Computed values

In₃STe₂ (P3̄m1) | PET-OMAD-S (machine-learned potential) | compression modulus: 50 GPa
rhombohedral potassium niobate (R3m), under an applied pressure of 4 GPa | PET-OMAD-S (machine-learned potential) | atomic volume: 12.5 A^3/atom; vs experiment: KNbO3 (P4mm) at ambient pressure: volume = 12.98 Å³/atom (diffraction)